Within PBEsol, Na2PdO2 (Cmc21) is found to have a ⟨ε∞⟩ of 4.517 and a polarization-averaged long-wavelength refractive index of 2.125.
Within Stillinger-Weber (force field), ZnHg4Se5 (I-4m2) is found to have a compression modulus of 54 GPa.
FePt2Ni (P4/mmm) (-1.5% uniaxial strain along [001]) was studied in OFR2, where its magnetic moment equals 1.2 μB/atom.
Within PET-MAD-S 1.6 (machine-learned potential), AgInSn (P2/m) is found to have a compression modulus of 56 GPa.
BeZn2Te3 (P3m1) (at 0.5 GPa) was studied in LDA+U, where its theoretical lowest direct bandgap equals 1.875 eV.
GeSi3 (P3m1) was studied in PBEsol, where its mean atomic volume equals 21 Å^3/atom.
Experiment gives Cs2TeCl6 (Fm-3m) a highest zone-centre phonon of 289 cm⁻¹ (single crystal, Raman). vacancy-ordered double perovskite cesium hexachlorotellurate(IV) was studied in PBEsol (remark: without LO-TO splitting), where its maximum zone-center phonon frequency (no LO-TO splitting) equals 279 cm-1.
Within LDA, Sr6SiGeO2 (Imm2) (at 2 GPa) is found to have a wavenumber of the lowest-lying optical phonon at the Brillouin zone centre (negative if imaginary) of 12.25 cm-1.